Computed values

With WC, we obtain for the (0001) ScCd₃ surface (P6₃/mmc, #194) (slab thickness = 4.8 Å) (remark: doubtful: it includes the strain energy of another functional's geometry) an E_surf of 1.07 J m⁻².
With PET-MAD-S 1.6 (machine-learned potential), we obtain for wurtzite CdTe a cell volume per atom of 35.2 Å³ per atom. Experimentally, CdTe (F-43m) has a volume of 34.01 Å³/atom (diffraction).
With GGA-PBEsol, we obtain for the (100) ordered Ta₀.₂₅Nb₀.₇₅N surface (Imm2, #44) (slab thickness = 7.4 Å) a WF of 4.06 eV.
With PW91, we obtain for the (010) TiVSi₄ surface (Amm2, #38) (slab thickness = 6.9 Å) (remark: doubtful: it includes the strain energy of another functional's geometry) an E_surf of 1.69 J m⁻².
Calculations on Cd₃HgSTe₂Se (Cm, #8) with Stillinger-Weber (force field) yield a K0 of 48 GPa.
Calculations on a freestanding sheet of IrAsI (P3m1, #156) (4L) with PBE+D3(BJ) yield a cleavage energy of 0.82 J m⁻².
With GGA-PBE, we obtain for a freestanding sheet of Sn₃GeS₄Se₄ (remark: doubtful) an electron affinity of 5.37 eV.
Calculations on a sheet of Ga3Se2S (Cm) (1 layer) with HSE06@PBE yield a calculated direct gap Eg,dir of 3.093 eV.
With RPBE+D3, we obtain for BiSbSeTe₂ (R3m, #160) a ΔEf of -0.22 eV atom⁻¹.
Calculations on a sheet of NbSeTe (P63mc) (2 layers) with rev-vdW-DF2 yield a density of states within about 0.2 eV of the Fermi energy of 1.029 states/eV per atom.
Calculations on Ga4AlP4N (Cm) with GGA-PBEsol yield a hole conductivity effective mass (directional harmonic mean) of 0.374 m_0 and an enthalpy of mixing ΔH_mix from the Imm2 end members Ga₄AlP₅ and Ga₄AlN₅ of 129.8 meV per atom.
With GGA-PBEsol, we obtain for Pt₃NiSi₄ (Pm, #6) a cell volume per atom of 14.1 Å³ per atom.